First-principles data

compound & space group & system & functional & remark & result & lab value \\
\hline
La2SbO2 & I4/mmm & - & DFT-HSE06 & - & density of states N(E) averaged over approximately E$_F$ ± 0.4 eV 0.148 states/eV per atom; Γ-point frequency of the computational cell's topmost phonon branch 540.4 cm⁻¹ & - \\
rhombohedral Se$_8$Te$_3$W & No. 166 & - & r2SCAN+SOC & - & density of states N(E) averaged over approximately E$_F$ ± 0.4 eV 0.349 states/eV per atom & - \\
hexagonal Al$_3$Hf$_2$MnTi & No. 183 & - & r2SCAN+SOC & doubtful & calculated band gap 0.00 eV & - \\
orthorhombic BGa$_2$Ir$_3$ & No. 25 & - & HISS+SOC & - & calculated band gap 0.00 eV & - \\
tetragonal Si$_2$V$_2$W & No. 127 & - & MACE-MPA-0 (machine-learned potential) & - & wavenumber of the lowest-lying optical phonon at the Brillouin zone centre (negative if imaginary) 81.70 cm⁻¹ & - \\
rhombohedral CdIn$_2$O$_6$Zn$_2$ & No. 160 & - & r2SCAN+D3(BJ)-ATM & - & reciprocal of the direction-averaged inverse hole effective mass 1.360 m0 & - \\
tetragonal CdGa$_2$Se$_4$ & No. 111 & same cell size and shape as ZnGa$_2$Se$_4$ & TM & - & calculated band gap 1.43 eV & unstrained CdGa2Se4 (I-4): band gap 2.43 eV \\
monoclinic AlIn$_3$Se$_6$ & No. 8 & - & DFT (LDA) & doubtful: the gap is so narrow that the bands may be inverted & m$_e$* 0.31 m0 & - \\
WPt5 & R32 & - & DFT-PBEsol & doubtful & (ρλ)_c 13.44 10⁻¹⁶ Ω m² & - \\
WMoVC3 & P-6 & - & DFT-r2SCAN & - & density of states N(E) averaged over approximately E$_F$ ± 0.2 eV 0.464 states/eV per atom & - \\
hexagonal AsRbZn & No. 187 & - & MACE-MPA-0 (machine-learned potential) & - & VRH shear modulus G 18.04 GPa; E$_{VRH}$ 45.19 GPa; elastic tensor component C$_{11}$ 81.45 GPa; elastic tensor component C$_{12}$ 31.24 GPa; elastic tensor component C$_{13}$ 10.54 GPa; elastic tensor component C$_{33}$ 36.63 GPa & - \\
orthorhombic O$_7$TaTi$_3$ & No. 20 & - & SevenNet-l3i5 (machine-learned potential) & - & wavenumber of the lowest-lying optical phonon at the Brillouin zone centre (negative if imaginary) -176.3 cm⁻¹ & - \\
PbAgBi & P63mc & - & HISS & without LO-TO splitting & highest-frequency Γ mode without LO–TO splitting 108 cm⁻¹ & - \\
BaB2SnO6 & R-3 & -0.5% biaxial strain in the (0001) plane & DFT-r2SCAN & - & calculated band gap 4.59 eV & - \\
rhombohedral GeSbSi$_6$ & No. 146 & - & DFT-r2SCAN & - & heat of formation 0.26 eV per atom & - \\
Hf2WN & Immm & - & N12 & - & atomic volume 15.6 A^3/atom & - \\
tetragonal Cl$_4$Pb & No. 121 & P = 4.5 GPa & rVV10 & - & atomic volume 24.7 A^3/atom & Cl4Pb (C2/c) at ambient pressure: volume 30.40 Å³/atom (150 K, diffraction) \\
rhombohedral K$_4$Sb$_2$Zn & No. 166 & - & DFT (LDA) & - & heat of formation -0.43 eV per atom & - \\
orthorhombic Al$_4$RuTi & No. 65 & - & DFT-PBEsol & - & Debye temperature derived from elastic moduli 491.0 K & - \\
MgZn2Se3 & P3m1 & - & DFT-PBEsol & - & heat of formation -0.84 eV per atom & - \\
rhombohedral Cd$_3$SeSn$_2$Te$_4$ & No. 166 & same cell size and shape as Sn$_2$Ge$_3$SeTe$_4$ & rVV10 & without LO-TO splitting & highest-frequency Γ mode without LO–TO splitting 129 cm⁻¹ & - \\
BaSrScSbO6 & F-43m & - & vdW-DF3-opt1 & - & K$_0$ 153 GPa & - \\
rhombohedral Cd$_3$HgSeTe$_3$ & No. 160 & - & DFT-PBEsol & - & K$_0$ 43 GPa & - \\
tetragonal Ga$_3$PSb$_2$ & No. 119 & P = 1 GPa & DFT-r2SCAN & - & atomic volume 25.4 A^3/atom & - \\